Simulation summary

| crystal | symmetry | case | measured | method | result |
|---|---|---|---|---|---|
| HfLaNO2 | Pmma | - | HfLaNO2 (Pnma): band gap 3.35 eV | B3LYP | calculated Eg^dir 2.765 eV |
| ordered Mg0.5Cd0.5Cl2 | - | freestanding sheet | - | HSE06 | calculated VBM–CBM gap 5.79 eV |